Computed values

DFT (PBEsol) predicts that HfCo2 in Fd-3m (on the lattice of TiCo2) has an avg. NN distance rNN of 2.447 angstrom and an average distance from the Hf site to its 16 nearest neighbors of 2.743 angstrom.
PET-OMat-S (machine-learned potential) predicts that ScBi2FeO6 in R3 has a bulk modulus of 103 GPa.
In experiments on unstrained MoBaP2O8 (C2/m), the volume is 14.06 Å³/atom (diffraction). DFT (PBEsol) predicts that yavapaiite-type MoBaP2O8 (under biaxial strain of +0.8% in the (001) plane) has an atomic volume of 14.3 Å^3/atom.
DFT-LDA gives PbGeC2 in #115 (remark: without LO-TO splitting) a maximum zone-center phonon frequency (no LO-TO splitting) of 642 cm-1.
PET-OMat-S (machine-learned potential) predicts that NiZrGe2Si2 in #22 has a lowest zone-centre optic mode frequency (negative when imaginary) of -65.06 cm-1.
WC gives Li2TaNbO6 in R-3 a CBM effective mass of 0.62 m₀.
DFT (PBEsol) gives D022 titanium trialuminide (remark: without LO-TO splitting) a maximum zone-center phonon frequency (no LO-TO splitting) of 349 cm-1.
PBE+D3(BJ) gives HgZnSiSe2S2 in P-4 a hole effective mass mh* harmonically averaged over directions of 0.583 m₀.